Calculated properties

At the CHGNet 0.3.0 (machine-learned potential) level, Ge1 Si2 (space group P3m1, trigonal) shows a Hill-averaged shear modulus G_H of 10.89 GPa, a VRH Young's modulus of 30.87 GPa, an elastic tensor component C11 of 85.52 GPa, an elastic tensor component C12 of 51.45 GPa, an elastic tensor component C13 of 48.86 GPa and an elastic tensor component C33 of 91.03 GPa.

At the RPBE level, zinc-blende copper(I) chloride (space group F-43m, cubic) (remark: without LO-TO splitting) shows a top zone-centre optical mode of 103 cm⁻¹. As measured, it has a highest zone-centre phonon of 166 cm⁻¹ (4.2 K, inelastic neutron scattering).

According to DFT-r2SCAN, C1 Pb1 (space group R-3m, rhombohedral) (remark: doubtful: it includes the strain energy of another functional's geometry) has a heat of formation of 0.90 eV per atom.

At the DFT-PBE level, stannite-type Cu₂FeGeS₄ (ε_[001] = +0.8%, uniaxial) (remark: not the ground state) shows a theoretical E_g of 0.00 eV.

According to SevenNet-0 (machine-learned potential), Mo3 W2 (space group C2/m, monoclinic) (ε_[100] = +0.75%, uniaxial) has a strain-induced change in total energy of 0.134 meV per atom and a stress along the uniaxial loading direction (positive for tension) of 0.267 GPa.

According to DFT-PBE, Cd1 Se6 Zn5 (space group P3m1, trigonal) has a theoretical E_g of 0.82 eV. When Cd1 Se6 Zn5 (alloy, F-43m) is measured, the band gap is 2.43 eV (295 K, free-exciton photoluminescence).

According to PET-OMat-S (machine-learned potential), Ga2 Gd1 Ni1 (space group Cmmm, orthorhombic) has a Hill-averaged shear modulus G_H of 45.71 GPa and a VRH Young's modulus of 116.9 GPa.

At the WC level, a 2D sheet of S1 Se7 Zr4 (in-plane strain: +3%, biaxial) shows an ionization potential (IP) of 5.93 eV.

According to SevenNet-l3i5 (machine-learned potential), Na6 Nb1 O16 Ta1 (space group C2, monoclinic) has a heat of formation of -1.33 eV per atom.

At the SevenNet-l3i5 (machine-learned potential) level, Al2 Cu1 (space group I4/mmm, tetragonal) (under 12 GPa) (remark: doubtful: it relaxed to a cell whose proportions differ from the given one's by over 8%) shows an average volume per atom of 13.1 Å³ per atom. In the lab, Al2 Cu1 (I4/mcm) at ambient pressure shows a volume of 14.96 Å³/atom (diffraction).

At the DFT-PBEsol level, rutile titanium dioxide ((001)-plane biaxial strain: +0.5%) (remark: doubtful: two programs disagree under PBEsol) shows a minimum optical phonon frequency ω_min at the Γ point (imaginary modes negative) of 42.45 cm⁻¹.

At the Stillinger-Weber (force field) level, S2 Se2 Te1 Zn5 (space group R3m, rhombohedral) ((0001)-plane biaxial strain: -0.8%) shows a strain-induced change in total energy of 1.615 meV per atom and an average in-plane normal stress (+ tensile, − compressive) of -1.426 GPa.

At the MACE-MPA-0 (machine-learned potential) level, F1 N1 V1 (space group Cmmm, orthorhombic) (remark: not the ground state) shows an average volume per atom of 11.2 Å³ per atom.

According to DFT-PBE, Pt3 S4 Sn1 (space group Pmmm, orthorhombic) has a near-Fermi-level density of states (DOS, window half-width ≈ 0.2 eV) of 0.173 states/eV per atom.

At the DFT-PBEsol level, Pb3 S2 Se1 (space group P-3m1, trigonal) (ε_[11-20] = -0.75%, uniaxial) shows a strain-induced change in total energy of 0.319 meV per atom and a stress along the uniaxial loading direction (positive for tension) of -0.472 GPa.

At the vdW-DF-cx level, Mn1 W4 (space group R-3m, rhombohedral) (under 4.5 GPa) shows a near-Fermi-level density of states (DOS, window half-width ≈ 0.2 eV) of 1.092 states/eV per atom.